Calculated properties

We ran r²SCAN on AlMn2 in I4/mmm, No. 139 and found that its computed VBM–CBM gap is 0.00 eV.

We ran r²SCAN on PdSbSc in P6_3/mmc, No. 194 and found that its computed VBM–CBM gap is 0.00 eV. Measurements on PdSbSc (F-43m) find a band gap of 0.23 eV.

We ran DD-RSH-CAM on MgSiO3 in P-1 and found that its computed VBM–CBM gap is 8.55 eV. As measured, MgSiO3 (enstatite, Pbca) has a band gap of 8.8 eV (300 K, normal-incidence specular reflectance).

We ran r²SCANh on Al2O5V in C2/c, No. 15 and found that its computed VBM–CBM gap is 2.42 eV.

When antifluorite Mg2Sn in Fm-3m is calculated with r²SCAN, the computed VBM–CBM gap is 0.20 eV. In the lab, Mg2Sn (Fm-3m) shows a band gap of 0.35 eV (antifluorite, at 0 K).

When Mn2NiO6Tl2 in R-3, No. 148 is calculated with HSE06, the computed VBM–CBM gap is 3.03 eV.

We ran HSE06 on K2SrTa2O7 in I4/mmm and found that its computed VBM–CBM gap is 3.61 eV. When it is measured, the optical gap is 3.8 eV (roughly, at an unstated temperature, by diffuse reflectance, on a powder).

We ran HSE06 on sodium thiocyanate in Pnma, No. 62 and found that its computed VBM–CBM gap is 5.30 eV.

We ran HSE06 on GaPO4 in C2221 and found that its computed VBM–CBM gap is 6.63 eV. Experiment gives GaPO4 (P3121) a band gap of 7.1 eV.

When Ba2OTe in P4/nmm is calculated with HSE06, the computed VBM–CBM gap is 2.65 eV. In the lab, it shows a band gap of 2.93 eV (single crystal, optical absorption edge).

When ClF8OP in Pna2_1, No. 33 is calculated with r²SCAN+rVV10, the computed VBM–CBM gap is 3.90 eV.

We ran HSE06 on O7Sb2Zn2 in C2/c, No. 15 and found that its computed VBM–CBM gap is 3.58 eV.

We ran HSE06 on bismuth dioxide in C2/c, No. 15 and found that its computed VBM–CBM gap is 2.35 eV. When it is measured, the optical gap is 2.0 eV (monoclinic, powder, UV-Vis diffuse reflectance).

When Hf5CuSn3 in P63/mcm is calculated with PBEsol, the computed VBM–CBM gap is 0.00 eV.

When SrIn2O4 in Pnma is calculated with GW (G0W0@r²SCAN), the computed VBM–CBM gap is 3.87 eV. Measurements on SrIn2O4 (Pnma) find a band gap of 3.6 eV (tunnel structure).

When NiSnSb2 in Immm is calculated with r²SCAN, the computed VBM–CBM gap is 0.00 eV.

When BaFe2O4 in Cmc21 is calculated with r²SCAN, the computed VBM–CBM gap is 2.70 eV.

We ran HSE06 on half-Heusler AuScSn and found that its computed VBM–CBM gap is 0.31 eV.

We ran HSE06 on Ba2SrSeO6 in Fm-3m and found that its computed VBM–CBM gap is 4.67 eV.

When Be2Te3Zn in Cc, No. 9 is calculated with G0W0 with spin-orbit coupling, the computed VBM–CBM gap is 2.90 eV.

We ran r²SCAN on O8TiWY2 in I-4, No. 82 and found that its computed VBM–CBM gap is 3.45 eV.

When half-Heusler AsCaLi is calculated with r²SCAN, the computed VBM–CBM gap is 2.15 eV.

When rock-salt SrSe in Fm-3m is calculated with HSE06, the computed VBM–CBM gap is 3.10 eV. In the lab, it shows a band gap of 3.81 eV (NaCl type, single crystal, 2 K, indirect, X conduction band to Gamma valence band).

When yttrium sesquichloride in C2/m, No. 12 (start: r²SCAN) is calculated with GW (G0W0@r²SCAN), the computed VBM–CBM gap is 1.50 eV. Experiment gives it an optical gap of 1.14 eV (at room temperature, from optical reflectance, on a pressed powder).